| Compound | Space group | Case | Functional | Remark | Result | experiment |
|---|---|---|---|---|---|---|
| Zr8SiCN6 | C2/m, monoclinic | - | r2SCAN meta-GGA | - | calculated band-gap energy 0.00 eV | - |
| Cd5S3Se2 | R3m, rhombohedral | - | PET-OMat-S (machine-learned potential) | - | mean atomic volume 27.6 Å³/atom | - |
| Sc2InN3 | Immm, orthorhombic | (001) surface, 4.8 Å thick film | DFT-LDA | doubtful: it includes the strain energy of another functional's geometry | specific surface energy 3.34 J/m2 | - |
| Zn3CdCl6Br2 | P3m1 | - | PBE+D3(BJ) | - | average ε_∞ 3.773 | - |
| GeSiO4 | Cc, monoclinic | (010) surface, 4.4 Å thick film | GGA-PBE | - | specific surface energy 0.44 J/m2 | - |
| WMoN2 | P3m1, trigonal | neutral vacant W site (Va_W) (site 1 of 2), 32-atom simulation cell | GGA-PBEsol | - | mean density of states in a window of roughly ±0.4 eV centred on E_F 0.355 states/eV per atom | - |
| W5S6Se4 | Cm, monoclinic | sheet, 2 layers thick | PBE+D3(BJ) | doubtful | electron affinity 3.78 eV | - |
| MgZnO2 | Cm, monoclinic | Mn substituting for Mg (Mn_Mg) (site 1 of 2), 1 out of 9 | GGA-PBEsol | doubtful: two programs disagree under PBEsol | substitution energy 2.96 eV | - |
| Ga3As2P | I-4m2, tetragonal | (100) surface, 6.0 Å thick film | PBE0@PBE | - | ionization energy 5.88 eV | - |
| BaSrZrSnO6 | I-4, tetragonal | - | SCAN | - | effective mass of electrons 0.51 m0 | - |
| NiClI | R3m, rhombohedral | sheet, layer count 1 | HSE03 | doubtful | electron affinity 3.75 eV | - |
| NiRu | P4/mmm, tetragonal | (101) surface, 10.5 Å thick film | GGA-PBEsol | - | specific surface energy 2.41 J/m2 | - |
| Pd2InAs | Pmn21, orthorhombic | (100) surface, 5.3 Å thick film | r2SCAN meta-GGA | doubtful: it includes the strain energy of another functional's geometry | specific surface energy 1.07 J/m2 | - |
| manganese aluminum | P4/mmm, tetragonal | (110) surface, 15.5 Å thick film | GGA-PBEsol | - | mean density of states in a window of roughly ±0.2 eV centred on E_F 0.657 states/eV per atom; spin polarisation of the electronic states near the Fermi level -15.49 %; largest on-site spin moment 2.675 μB | - |
| InGa4As5 | Imm2, orthorhombic | - | SCAN | doubtful: it includes the strain energy of another functional's geometry | formation energy -0.35 eV/atom | - |
| TiSi | - | (010) film, about 8 Å thick, with W for the outermost Ti | LDA+SOC | - | mean density of states in a window of roughly ±0.2 eV centred on E_F 0.696 states/eV per atom | - |
| Al2Ga2Sb3Bi | Pmm2 | - | PBE+D3(BJ) | doubtful: it includes the strain energy of another functional's geometry | E_mix (ref. Ga4Sb3Bi and Al4Sb3Bi, both Pmm2) 3.717 meV atom⁻¹ | - |
| LaSi2NbO8 | I-4m2 | - | GGA-PBEsol | doubtful | harmonic average of the effective mass of holes over crystal directions 1.267 m0 | - |
| La2YLuO6 | Cm, monoclinic | - | GGA-PBE | - | effective mass of electrons 1.45 m0 | - |
| IrPd2NiGe2 | P-4m2, tetragonal | (001) surface, 12.9 Å thick film | GGA-PBE | - | mean density of states in a window of roughly ±0.2 eV centred on E_F 0.480 states/eV per atom | - |
| MnNi4 | I4/mmm, tetragonal | - | GGA-PBEsol | doubtful | lattice parameter a 2.421 Å; c 17.54 Å; mass density 9.360 g/cm^3; average nearest-neighbor distance 2.421 Å; shortest interatomic contact 2.421 Å | - |
| Mg2CdPr | Fm-3m, cubic | - | MACE-MPA-0 (machine-learned potential) | - | Hill-averaged shear modulus G_H 27.50 GPa; VRH-averaged elastic modulus E 67.68 GPa; C11 68.76 GPa; C12 28.42 GPa; C44 33.85 GPa; maximum zone-centre phonon frequency ω_max of the modelled cell 214.0 cm-1 | - |
| Bi4SeTe5 | - | neutral vacant Bi site (Va_Bi) (next to 2 Se and 4 Te) in a sheet, 20-atom simulation cell | HSE06+D3(BJ) | doubtful: the cell, or its vacuum, may be too small for this result | ionization energy 5.61 eV | - |
| CdO | Fm-3m | - | GGA-PBEsol | - | mean atomic volume 12.9 Å³/atom | volume = 12.94 Å³/atom (diffraction) |